Simulation summary

With PBEsol, we obtain for B2 CuTi (Pm-3m, No. 221) an average volume per atom of 14.0 A^3/atom. Measurements on CuTi (P4/mmm) find a volume of 14.08 Å³/atom (diffraction).
Calculations on PdNiGe2 (P2_1/m, No. 11) (-0.75% uniaxial strain along [010]) with LDA yield a theoretical band gap of 0.00 eV.
Calculations on tetragonal HfO2 (+2% biaxial strain in the (001) plane) with optB88-vdW yield an average volume per atom of 11.4 A^3/atom. Measurements on unstrained HfO2 (P21/c) find a volume of 11.53 Å³/atom (diffraction).
Calculations on TiO2 (P3_121, No. 152) (on the lattice of SnO2) with PBE yield a theoretical minimum direct energy gap of 3.737 eV. When unstrained TiO2 (anatase, I41/amd) is measured, the smallest direct gap is 3.5 eV.
Calculations on LiAlHf2O6 (Pmm2, No. 25) (on the lattice of LiAlTi2O6) with PBEsol yield a theoretical band gap of 2.71 eV.
With PET-MAD-S 1.6 (machine-learned potential), we obtain for Cu3Ge (Pm-3m) a longitudinal wave velocity of the polycrystalline aggregate of 4.416 km/s, a polycrystalline transverse sound velocity of 2.109 km/s and a Debye temperature from elastic constants of 305.2 K.
With HSE06@PBE, we obtain for Sr2HgB2O6 (R-3m, No. 166) (on the lattice of Ba2HgB2O6) a theoretical minimum direct energy gap of 2.953 eV.
With PBEsol, we obtain for AlHf2NbO8 (I-4, No. 82) an average electron effective mass of 1.44 mₑ.
Calculations on GaBAs2 (R3m) (-1% biaxial strain in the (10-10) plane) with CHGNet 0.3.0 (machine-learned potential) yield a min. optical phonon freq. at Γ (imag. as negative) of 53.18 cm⁻¹.
With PET-MAD-S 1.6 (machine-learned potential), we obtain for TaMo (Pm-3m) (on the lattice of WMo) a bulk modulus B_0 of 214 GPa.
With PBEsol, we obtain for Yb3SnO (Pm-3m, No. 221) (on the lattice of Sr3SnO) an average nearest-neighbor distance of 2.760 Å and a mean bond length between the Yb site and its 2 nearest neighbours of 2.549 Å.
With MACE-MPA-0 (machine-learned potential), we obtain for Cu3Au-type TaIr3 (remark: without LO-TO splitting) a top zone-centre optical mode of 167 cm⁻¹.
With r²SCAN, we obtain for SrAl2SnO6 (I-42m, No. 121) a ρ of 5.733 g/cm³, an average nearest-neighbor distance of 1.980 Å, a cell length a of 5.286 Å, a lattice parameter c of 7.387 Å and a mean bond length between the Sn site and its 4 nearest neighbours of 2.092 Å.
With PBEsol, we obtain for Co2Ni3Si10 (I4/mmm) a formation energy from the elements of -0.54 eV per atom.
With SevenNet-0 (machine-learned potential), we obtain for a two-dimensional (2D) nanosheet of CdCl2 (remark: without LO-TO splitting) a top zone-centre optical mode of 196 cm⁻¹.
With WC, we obtain for HfCrN2 (P-3m1, No. 164) a magnetic moment of 0.58 μ_B/atom.
Calculations on FeSbO4 (Cmmm, No. 65) (-1.2% uniaxial strain along [010]) with PBEsol yield an average volume per atom of 11.0 A^3/atom.
Calculations on FeCoO2 (P3m1, No. 156) (+1.5% uniaxial strain along [0001]) with optB86b-vdW yield a magnetic moment of 1.70 μ_B/atom.
Calculations on Ca3ZnO4 (Pm-3m) with mBJ yield a theoretical band gap of 3.42 eV.
Calculations on Si2C3 (I-4m2, No. 119) (+1.8% shear strain between [110] and [001]) with MEAM (force field) yield an energy relative to the unstrained structure of 0.158 meV/atom and a shear stress τ of 2.841 GPa.
With r²SCAN, we obtain for CaMn5O8 (C2) a maximum atom-resolved spin moment of 4.450 μB.
Calculations on Ba2TiPbO6 (Amm2, No. 38) (+3.6% biaxial strain in the (100) plane) with SevenNet-l3i5 (machine-learned potential) yield an energy relative to the unstrained structure of 14.48 meV/atom and a mean in-plane stress (negative in compression) of 3.862 GPa.
Calculations on La2IrIn8 (P4/mmm, No. 123) (+3.6% biaxial strain in the (001) plane, other dimensions held) with r²SCAN yield a theoretical band gap of 0.00 eV.
With LDA, we obtain for ThCr2Si2-type BaPd2As2 (on the lattice of BaNi2As2) a total density of states (TDOS) at E_F of 0.871 states/eV per atom.
With r²SCAN, we obtain for Sr2FeTaO6 (P4/mmm, No. 123) (+1.5% uniaxial strain along [100]) a lattice parameter c of 8.064 Å, a ρ of 6.587 g/cm³, an average nearest-neighbor distance of 2.109 Å, a shortest center-to-vertex distance in the O coordination polyhedron of 1.952 Å, a largest O–ligand distance in the first coordination shell of 2.080 Å and an average lateral strain of -0.357 %.
Calculations on Heusler VFe2Al (-4.5% uniaxial strain along [001]) with WC (remark: doubtful) yield a mean density of states in a window of roughly ±0.2 eV centred on E_F of 0.113 states/eV per atom.
Calculations on Hf2Si2PI (P4mm) (+2% uniaxial strain along [001]) with AM05 (remark: doubtful) yield a mean density of states in a window of roughly ±0.2 eV centred on E_F of 0.197 states/eV per atom.
Calculations on ZrTaSi2 (Pmm2) (at 2.5 GPa) with r²SCAN yield a cell length a of 4.700 Å, a lattice constant b of 7.562 Å, a lattice parameter c of 7.417 Å, a ρ of 8.274 g/cm³, an average nearest-neighbor distance of 2.614 Å and an average distance from the Zr site to its first coordination shell of 2.845 Å.
With MACE-MPA-0 (machine-learned potential), we obtain for WCoCuAl (Pmm2, No. 25) (remark: doubtful: it relaxed to a cell whose proportions differ from the given one's by over 8%) a min. optical phonon freq. at Γ (imag. as negative) of 111.3 cm⁻¹.
With LDA, we obtain for LiAlTi2O6 (Pmm2, No. 25) (at 6 GPa) a theoretical band gap of 1.57 eV.
With SCAN, we obtain for Ga3SbB2N6 (P3m1, No. 156) (remark: doubtful: it includes the strain energy of another functional's geometry) a formation energy from the elements of 0.29 eV per atom.
Calculations on AuNaTe4 (P2/c, No. 13) (at 8 GPa) with r²SCAN yield a largest Te–ligand distance in the first coordination shell of 2.759 Å and a ΔV/V of -21.44 %.